First-principles data

DFT (r2SCAN) predicts that Ga₃N₂P (P3m1) has a ΔH_f of -0.4 eV atom⁻¹.

hybrid DFT (HSE06) gives cubic lead(II) titanate (at 2.5 GPa) a calculated band-gap energy of 2.7 eV.

DFT-PBEsol gives cubic perovskite barium metatitanate a bulk modulus of 179 GPa. In the lab, it shows a bulk modulus of 200 GPa (cubic perovskite).

DFT (r2SCAN) gives a 2D slab of TiSnF₈ an EA of 7.0 eV.

r²SCAN+rVV10 gives WN (P63/mmc) a density of states N(E) averaged over approximately E_F ± 0.2 eV of 0.375 states/eV per atom and an average band velocity magnitude at E_F of 8.443 10⁵ m/s.

DFT (r2SCAN) gives TiNbO₄ (I4̄m2) (under uniaxial strain of -1.6% in the [110] direction) a magnetic moment of 0.1 μB per atom.

DFT (LDA) predicts that Mo₂Cu (P3̄m1) (at the lattice parameters of Co₂Cu) has a density of states N(E) averaged over approximately E_F ± 0.4 eV of 0.756 states/eV per atom.

DFT (LDA) gives zinc metatitanate (ZnTiO₃) (C2/m) (remark: doubtful) a hole effective mass (harmonic mean over directions) of 1.240 m₀.

optB86b-vdW predicts that γ-copper monobromide (F4̄3m) (under uniaxial strain of +2% in the [111] direction) has a strain-induced change in total energy of 1.130 meV/atom and a uniaxial stress (tension positive) of 0.813 GPa.

Stillinger-Weber (force field) predicts that ordered CdSe₀.₂₅Te₀.₇₅ (P4̄m2) has a cell volume per atom of 32 A^3/atom.

RPBE predicts that Pt (Fm-3m) has a cell volume per atom of 16 A^3/atom. Experiment gives it a volume of 15.08 Å³/atom (diffraction).

DFT (r2SCAN) predicts that wurtzite aluminium nitride (+1.2% shear, axes [0001] and [112̄0]) has a hole effective mass (harmonic mean over directions) of 0.708 m₀, a strain-induced change in total energy of 0.581 meV/atom and a shearing stress (τ) of 1.490 GPa.

DFT-PBEsol predicts that dicesium tin hexaiodide (Cs₂SnI₆) (Fm3̄m) ((001)-plane biaxial strain: -2%) (remark: without LO-TO splitting) has a highest optical phonon frequency at Γ of 160 cm-1.

HSE06@PBE predicts that boron nitride (BN) (P6̄m2) (at 1.5 GPa) has a calculated band-gap energy of 5.6 eV. Experiment gives BN (P-6m2) at ambient pressure an optical gap of 6.04 eV (deep-UV cryogenic micro-photoluminescence of the exciton).

DFT-PBEsol gives GaAl₅N₃As₃ (P3m1) (at the lattice parameters of GaAl₅N₃P₃) an average nearest-neighbour interatomic distance of 2.034 Å and an As-site bond length averaged over the 4 nearest neighbours of 2.317 Å.

DFT (LDA) predicts that LaBi₂AlO₆ (R3) has a calculated band-gap energy of 2.7 eV.

DFT-PBEsol gives CrVHfN₃ (I4mm) (remark: doubtful) a density of states N(E) averaged over approximately E_F ± 0.2 eV of 0.507 states/eV per atom, a degree of spin polarisation around E_F of -27.34 % and a largest on-site spin moment of 2.195 μ_B.

DFT-PBEsol gives lanthanum disulphide (LaS₂) (P4/nmm) a ρ of 5.177 g/cm³, an average nearest-neighbour interatomic distance of 2.882 Å, a unit cell dimension a of 3.988 Å, a lattice parameter c of 8.188 Å and a La-site bond length averaged over the 9 nearest neighbours of 2.960 Å. Experimentally, it has a = 4.147, c = 8.176 Å (Cu2Sb type). Experimentally, LaS2 (phase not stated) has a density of 4.83 g/cm³ (293 K).

rev-vdW-DF2 gives ordered In₀.₂₅Ga₀.₇₅S (P3m1) ((0001)-plane biaxial strain: -1%) a cell volume per atom of 23 A^3/atom.

WC gives TiMoCu (F4̄3m) a magnetic moment of 0.8 μB per atom.

DFT-PBEsol predicts that bismuth scandium oxide (BiScO₃) (P4mm) (at 16 GPa) has a volumetric strain of -13.23 %.

DFT (r2SCAN) predicts that Pb₆S₅Se (C2/m) has a ΔH_f of -0.7 eV atom⁻¹.

DFT (LDA) gives GeSi₄C (P3m1) ((0001)-plane biaxial strain: -1%) a calculated band-gap energy of 0.0 eV.

DFT (LDA) predicts that ZrMoN2 (P-3m1) (+1% biaxial strain in the (11-20) plane) has a density of states N(E) averaged over approximately E_F ± 0.2 eV of 0.310 states/eV per atom, a strain-induced change in total energy of 4.344 meV/atom and a mean in-plane stress σ_∥ (positive = tensile) of 6.520 GPa.